AM05 run on NbAl5 (space group P6322), +1.6% uniaxial strain along [0001], other dimensions held finished: calculated energy gap = 0.00 eV
DFT-PBE run on Co3Ti3GeSi2 (space group P-62m, #189), uniaxial [1-100] strain of +1% finished: average strain perpendicular to the loading direction = -0.287 %
HSE06@PBE run on ZnMg2O3 (space group C2/m, #12) finished: calculated direct band gap = 5.010 eV
DFT (LDA) run on TaAlCa2O6 (space group P4/mmm, #123) finished: ΔHf = -3.37 eV per atom
DFT-PBEsol run on γ′-NiFe3N finished: net magnetization = 1.51 μB/atom [measured: saturation moment per atom = 1.43 μB (powder)]
DFT-PBEsol run on TiHfBa2Se6 (space group P-3m1, #164), uniaxial [0001] strain of +2% finished: average strain perpendicular to the loading direction = -0.275 %
DFT-r2SCAN run on inverse spinel iron(II,III) oxide, under 2 GPa finished: calculated energy gap = 0.00 eV
DFT-PBEsol run on FeMnSr2O6 (space group P4/mmm, #123), under biaxial strain of +0.75% in the (001) plane finished: average volume per atom = 11.0 Å^3/atom
PET-MAD-S 1.6 (machine-learned potential) run on ThCr2Si2-type Co2LaSi2 finished: average volume per atom = 16.0 Å^3/atom [measured: volume = 16.27 Å³/atom (diffraction)]
DFT-PBEsol run on BaPbTi2O6 (space group P4/mmm), +2% biaxial strain in the (110) plane finished: average volume per atom = 12.7 Å^3/atom
PET-OMat-S (machine-learned potential) run on orthorhombic MgSiN2 (space group Pna21), -1% uniaxial strain along [100] finished: average volume per atom = 10.8 Å^3/atom
DFT-PBEsol run on RuLaBa2O6 (space group R-3, #148) finished: lattice parameter along the a axis = 6.054 Å, c-axis lattice parameter = 14.59 Å, crystal density = 6.570 g/cm3, nearest-neighbor distance averaged over all atoms = 2.156 Å
WC run on TaZrSi2 (space group R-3m) finished: lowest zone-center optical phonon frequency (negative if imaginary) = 144.1 cm-1
PET-OMAD-S (machine-learned potential) run on SrAg2Al2 (space group I4/mmm) finished: C44 = 25.24 GPa, Hill-averaged Poisson ratio = 0.336, polycrystalline longitudinal elastic wave velocity vl = 4.047 km s⁻¹, transverse elastic wave velocity in the polycrystal = 2.010 km s⁻¹, θD from elastic constants = 241.1 K
DFT-HSE06 run on Al2GaScN4 (space group P4mm, #99), uniaxial [100] strain of -2% finished: calculated direct band gap = 1.815 eV
PBE+D3(BJ) run on ReSSe (space group P3m1, #156) finished: ΔHf = -0.24 eV per atom
DFT-PBE run on RuNi3Sn4 (space group R3) finished: crystal density = 9.351 g/cm3, nearest-neighbor distance averaged over all atoms = 2.657 Å, lattice parameter along the a axis = 7.224 Å, c-axis lattice parameter = 8.865 Å, average distance from the Ru site to its 13 nearest neighbors = 2.937 Å
rev-vdW-DF2 run on Al3Zn2Ni5 (space group P4/mmm, #123) finished: calculated energy gap = 0.00 eV
DFT (LDA) run on Ga5InAs5Sb (space group P3m1, #156) finished: crystal density = 5.548 g/cm3, nearest-neighbor distance averaged over all atoms = 2.463 Å, lattice parameter along the a axis = 4.058 Å, c-axis lattice parameter = 20.14 Å, average distance from the As site to its 4 nearest neighbors = 2.483 Å
RPBE run on cubic molybdenum monocarbide, under 3 GPa finished: density of electronic states g(E) within roughly 0.2 eV on either side of the Fermi level = 0.644 states/eV per atom, mean carrier speed at the Fermi energy = 5.802 10⁵ m/s
DFT (LDA) run on Co7Sc4Ge6 (space group Im-3m, #229), uniaxial [111] strain of +1.6% finished: calculated energy gap = 0.00 eV
DFT-PBE run on Fe8NbHf3 (space group P3m1, #156), uniaxial [0001] strain of +1.6% finished: net magnetization = 0.99 μB/atom
PET-OMat-S (machine-learned potential) run on chalcopyrite copper gallium diselenide (space group I-42d, #122), ε_biax = +1.5% in the (001) plane, all other strains zero finished: strain-induced change in total energy = 4.037 meV atom⁻¹, mean in-plane stress (negative in compression) = 1.839 GPa
DFT-r2SCAN run on Zr2TiO6 (space group P-3m1, #164) finished: ΔHf = -3.51 eV per atom